HSE06 run on LaSbO4 (C2/c, no. 15), Bi at the La position (Bi_{La}), on 1 of 8 sublattice sites finished: calculated max. energy gap near EF = 4.081 eV, calculated electronic gap between occupied and empty levels = 4.081 eV
HSE06 run on Th3P4-type Hf3N4, Pd at the Hf position (Pd_{Hf}), 16.7% Pd-doped (remark: doubtful) finished: calculated max. energy gap near EF = 0.781 eV; vs measured: undoped Hf3N4 (cubic Th3P4 type, I-43d): band gap = 1.8 eV (nearly direct; spectroscopy combined with theory, soft X-ray spectroscopy)
WC run on ordered Cd0.125Zn0.875S (Pm, no. 6) finished: calculated max. energy gap near EF = 1.755 eV, calculated electronic gap between occupied and empty levels = 1.755 eV
HSE06 run on Na2NiVF7 (Imma), neutral Na vacancy (site 1 of 2), 44-atom cell (remark: not the ground state; doubtful) finished: calculated max. energy gap near EF = 1.204 eV
HSE06 run on rutile GeO2, Ru at the Ge position (Ru_{Ge}), on 1 of 8 sublattice sites finished: calculated max. energy gap near EF = 2.642 eV, calculated electronic gap between occupied and empty levels = 2.642 eV, M_tot per cell = 2 μB; vs measured: undoped GeO2 (rutile, P42/mnm): band gap = 4.68 eV (10 K, optical absorption)
B1WC run on theta-Al2O3, As at the Al position (As_{Al}) (4-fold site), on 1 of 16 sublattice sites finished: calculated max. energy gap near EF = 4.568 eV, calculated electronic gap between occupied and empty levels = 4.568 eV; vs measured: undoped Al2O3 (θ, C2/m): band gap = 7.4 eV
HSE06 run on CrPS3Te, free-standing 2D crystal finished: calculated max. energy gap near EF = 1.925 eV, calculated electronic gap between occupied and empty levels = 1.925 eV, largest on-site spin moment = 3.102 μB
mTASK run on ordered Mg0.5Cd0.5S (P3m1, no. 156), Ag at the Cd position (Ag_{Cd}) (site 2 of 3), on 1 of 9 sublattice sites finished: calculated max. energy gap near EF = 3.496 eV, calculated electronic gap between occupied and empty levels = 0.000 eV
M06-2X run on GeSi13 (Imm2) finished: calculated max. energy gap near EF = 3.103 eV, calculated electronic gap between occupied and empty levels = 3.103 eV
HSE06 run on SrBa2B2O6 (R-3m, no. 166), Pb at the Sr position (Pb_{Sr}), on 1 of 4 sublattice sites finished: calculated max. energy gap near EF = 4.795 eV, calculated electronic gap between occupied and empty levels = 4.795 eV
HSE06 run on Mg2Zn2S3Se (Pm) finished: calculated max. energy gap near EF = 3.380 eV, calculated electronic gap between occupied and empty levels = 3.380 eV
HSE06 run on ordered Mg0.25Zn0.75O (Cmcm, no. 63), neutral Zn vacancy (V_{Zn}) (site 1 of 2), simulation box of 32 atoms finished: calculated max. energy gap near EF = 2.434 eV, calculated electronic gap between occupied and empty levels = 0.243 eV, M_tot per cell = 2 μB, largest on-site spin moment = 0.571 μB; vs measured: Mg0.25Zn0.75O (alloy, P63mc): band gap = 3.83 eV (film, optical absorption)
r²SCAN50 run on ScYO2 (R-3m, no. 166) finished: calculated max. energy gap near EF = 0.400 eV, calculated electronic gap between occupied and empty levels = 0.400 eV
HSE06 run on Hg3ZnS2Se2 (Pmm2) finished: calculated max. energy gap near EF = 0.533 eV, calculated electronic gap between occupied and empty levels = 0.533 eV
MS2 run on AlB2N3 (P63mc), In substituting for Al, 12.5% In finished: calculated max. energy gap near EF = 3.431 eV, calculated electronic gap between occupied and empty levels = 3.431 eV
HSE06 run on Pb2CdSe2Te (P-3m1), neutral H interstitial, 24-atom cell finished: calculated max. energy gap near EF = 0.524 eV, calculated electronic gap between occupied and empty levels = 0.000 eV
DD-RSH-CAM run on Cd2Pb4Se5Te (P-3m1, no. 164) finished: calculated max. energy gap near EF = 0.656 eV, calculated electronic gap between occupied and empty levels = 0.656 eV
DD-RSH-CAM run on Cd4BeTe5 (Imm2, no. 44) finished: calculated max. energy gap near EF = 2.085 eV, calculated electronic gap between occupied and empty levels = 2.085 eV
HSE06 run on Al3GaInAs5 (Cm, no. 8), neutral Cu interstitial (Cu_{i}), simulation box of 30 atoms finished: calculated max. energy gap near EF = 1.744 eV, calculated electronic gap between occupied and empty levels = 0.000 eV
HSE06 run on GeAl2O4 (Ama2, no. 40), Si at the Al position (Si_{Al}), on 1 of 12 sublattice sites finished: calculated max. energy gap near EF = 3.196 eV, calculated electronic gap between occupied and empty levels = 1.667 eV, M_tot per cell = 1 μB, largest on-site spin moment = 0.190 μB
RS-DDH run on Ca3Al3Si2TaO14 (P321, no. 150), Ge at the Al position (Ge_{Al}), on 1 of 9 sublattice sites finished: calculated max. energy gap near EF = 4.039 eV, calculated electronic gap between occupied and empty levels = 2.831 eV, M_tot per cell = 1 μB, largest on-site spin moment = 0.326 μB
PBEsol run on fergusonite NbYO4, Ru at the Nb position (Ru_{Nb}), on 1 of 4 sublattice sites finished: calculated max. energy gap near EF = 1.199 eV, calculated electronic gap between occupied and empty levels = 0.019 eV; vs measured: undoped NbYO4 (C2/c): band gap = 4.1 eV
PBEsol run on ordered Mg0.5Zn0.5O (P63mc, no. 186), neutral Zn vacancy (V_{Zn}), simulation box of 32 atoms finished: calculated max. energy gap near EF = 1.750 eV, calculated electronic gap between occupied and empty levels = 0.000 eV; vs measured: Mg0.5Zn0.5O (alloy, P63mc): band gap = 4.5 eV (film)
HSE06@PBE run on ordered Ge0.5Si0.5O2 (Cm, no. 8) finished: calculated max. energy gap near EF = 6.437 eV, calculated electronic gap between occupied and empty levels = 6.437 eV